Compound, Symmetry, Case, Theory, Calculated minimum direct band gap [eV], observed
CdSiCS, P3m1, "-1.5% uniaxial strain along [0001], other dimensions held", GW (G0W0@PBEsol), 2.086, -
InGa3Se3S, P3m1, (0001) in-plane biaxial strain of +2%, MS2, 0.692, -
Ca2ScNbO6, P4/mmm, at 1.5 GPa, HSEsol, 2.689, -
Ga3P2As, P3m1, -, HSE06@PBE, 2.108, -
Y2Se2Te, I-4m2, -, MS2, 0.947, -
Cs2Pb2Cl3I3, Pmmm, -, PBE, 1.353, -
InB2N2P, P3m1, -, LDA, 0.490, -
ZrSi3O8, Immm, -, HSE06, 5.025, -
InAl5N6, Cm, -1.2% biaxial strain in the (100) plane, HSE06@PBE, 3.936, -
Li2TiWO6, P4/m, -, WC, 1.924, -
indium(III) fluoride, R-3c, R-3c starting geometry, HSE06, 6.450, band gap = 8.2 eV
CdCl2, P63mc, on the lattice of CdBr2, HSE06, 4.918, "unstrained CdCl2 (R-3m): band gap = 6.4 eV (single crystal, near-normal-incidence reflectance)"
diopside (calcium magnesium disilicate), C2/c, -, PBE+D3(BJ), 4.958, -
W4Se7S, Cm, [001]–[010] shear strain: +2.25%, GFN1-xTB (tight binding), 1.584, -
InGaAl2P4, P3m1, -, PBE+D3(BJ), 1.104, -
GaInAs2, P-4m2, using the GaInP2 cell parameters, revPBE+D3(BJ), 0.608, "unstrained Ga0.5In0.5As (alloy, F-43m): band gap = 0.75 eV"
rhombohedral lanthanum aluminum oxide, -, -, LDA, 3.999, band gap = 5.6 eV (perovskite)
BCT-zinc(II) oxide, -, at 3 GPa, r2SCAN, 1.234, ZnO (P63mc) at ambient pressure: band gap = 3.44 eV (0 K)
Mg5Zn2O7, C2/m, +4.5% uniaxial deformation along [010], HSE06@PBE, 5.160, -
8H-carborundum, P6_3mc, (0001) in-plane biaxial strain of +1.6%, PBE, 2.854, "unstrained SiC (cubic, F-43m): smallest direct gap = 6.0 eV (300 K)"
half-Heusler YNiBi, F-43m, -, LDA (VWN), 0.699, -
Ba3HfZr2O9, Cmmm, -, LAK, 4.246, -
In3GaSe3S, P3m1, at 8 GPa, HSE06@PBE, 1.575, -
SnSi11, Cm, (001) in-plane biaxial strain of +3%, GFN1-xTB (tight binding), 0.394, -